Calculated properties

compound & symmetry & expt. & functional & remark & result \\
\hline
Hf3TaSb4 & R3 & - & HSE & - & bulk modulus in HSE06 130 GPa; shear modulus in HSE06 68 GPa; Young's modulus in HSE06 174 GPa \\
tungsten rhenium osmium carbide (WRe$_4$OsC$_3$) & P6$_3$mc, No. 186 & - & HSE & - & bulk modulus in HSE06 441 GPa; shear modulus in HSE06 305 GPa; Young's modulus in HSE06 744 GPa \\
Bi$_3$O$_2$SeSCl & I4mm, No. 107 & - & HSE & - & bulk modulus in HSE06 48 GPa; shear modulus in HSE06 20 GPa; Young's modulus in HSE06 54 GPa \\
calcium metavanadate & C2/m, No. 12 & bulk modulus = 49.1 GPa (powder, high-pressure synchrotron X-ray diffraction) & HSE & relaxed again to an a axis 9% longer than its try's & bulk modulus in HSE06 39 GPa; shear modulus in HSE06 27 GPa; Young's modulus in HSE06 66 GPa \\
AgMg2AlSe4 & I-42m & - & HSE & - & bulk modulus in HSE06 52 GPa; shear modulus in HSE06 18 GPa; Young's modulus in HSE06 49 GPa \\
CuBS$_2$ & Pmc2$_1$, No. 26 & - & HSE & - & bulk modulus in HSE06 114 GPa; shear modulus in HSE06 64 GPa; Young's modulus in HSE06 161 GPa \\
Al$_2$Ge$_2$O$_7$ & P2/m, No. 10 & - & HSE & - & bulk modulus in HSE06 215 GPa; shear modulus in HSE06 117 GPa; Young's modulus in HSE06 298 GPa \\
Pd$_2$HgPb intermetallic & Fm$\bar{3}$m, No. 225 & - & HSE & - & bulk modulus in HSE06 109 GPa; shear modulus in HSE06 26 GPa; Young's modulus in HSE06 71 GPa \\
titanium beryllium oxide (Ti$_3$BeO) & Cmcm, No. 63 & - & HSE & - & bulk modulus in HSE06 175 GPa; shear modulus in HSE06 129 GPa; Young's modulus in HSE06 310 GPa \\
tungsten beryllium boride (WBeB) & P6$_3$/mmc, No. 194 & - & HSE & - & bulk modulus in HSE06 296 GPa; shear modulus in HSE06 240 GPa; Young's modulus in HSE06 567 GPa \\
TiRu2O6 & P42/mnm & - & HSE & - & bulk modulus in HSE06 269 GPa; shear modulus in HSE06 117 GPa; Young's modulus in HSE06 306 GPa \\
Na$_3$AlSiO$_4$(CO$_3$) & P2$_1$/m, No. 11 & - & HSE & - & bulk modulus in HSE06 83 GPa; shear modulus in HSE06 35 GPa; Young's modulus in HSE06 93 GPa; Young's modulus over density 32.5 GPa cm³/g \\